DFT results

r2SCAN+rVV10 gives K3Cu3Ta2S8 (C2/c, monoclinic) an enthalpy of formation of -1.12 eV/atom.
In experiments on CuScO2 (R-3m), the optical gap is 3.88 eV (3-layer polytype, powder, UV-vis absorption spectra). derived from HSE06 and from r2SCAN's bands fitted to HSE06's (with spin-orbit coupling) predicts that delafossite copper scandium oxide (R-3m, rhombohedral) (temperature: 300, bands: hse06, carriers: holes, doping: 19) has a theoretical Eg^SOC of 3.62 eV.
r2SCAN gives LiScRuGe (F-43m, cubic) an enthalpy of formation of -0.47 eV/atom.
r2SCAN with spin-orbit coupling gives Pt2SeCl2 (I-4m2, tetragonal) a r2SCAN spin splitting at the conduction band minimum of 201 meV, a single-axis spin fraction at the valence band edge in r²SCAN of 62 %, a VB-edge spin splitting Δv from r2SCAN of 31 meV, a VBM k-linear spin-splitting strength (r2SCAN+SOC) of 0.52 eV Å and a valley splitting at the valence band maximum (r2SCAN) of 0.000 meV.
r2SCAN+rVV10 predicts that Ag3IrNb2S6 (R-3m, rhombohedral) has a cell volume per atom of 19.1 A^3/atom.
r2SCAN predicts that ScHfN2 (P4/mmm, tetragonal) has an intermediate principal plasma energy normalized to the largest of 1.
r2SCAN, from the optical spectrum gives Ba4Nb7O15 (P4/mmm, tetragonal) a Drude plasma energy ħω_p of 3.37 eV.
linear response in PBEsol gives SrCd2 (P6_3/mmc, hexagonal) an electron-phonon mass enhancement parameter λ of 0.39.
PBE gives PdGaO2 (R-3m, rhombohedral) a lowest intraband plasma frequency over all polarization directions of 1.09 eV, a ħω_p (largest principal component) of 4.41 eV, a root mean square Fermi velocity of 6.76 10⁵ m/s, a ρλ figure of merit of 25.1 10⁻¹⁶ Ω m², a best-axis resistivity scaling figure of merit ρ0 × λ of 17.2 10⁻¹⁶ Ω m² and a resistivity–mean free path product along the least favorable axis of 279.6 10⁻¹⁶ Ω m².
rev-vdW-DF2 predicts that gamma-palladium chloride has a magnetic moment of 0.00 μB per atom.
HSE06 predicts that CuAuS (Fd-3m, cubic) has a theoretical minimum direct energy gap of 2.66 eV.
LDA predicts that K2ZnSiO4 (I-4, tetragonal) has a ρ of 3.59 g cm⁻³.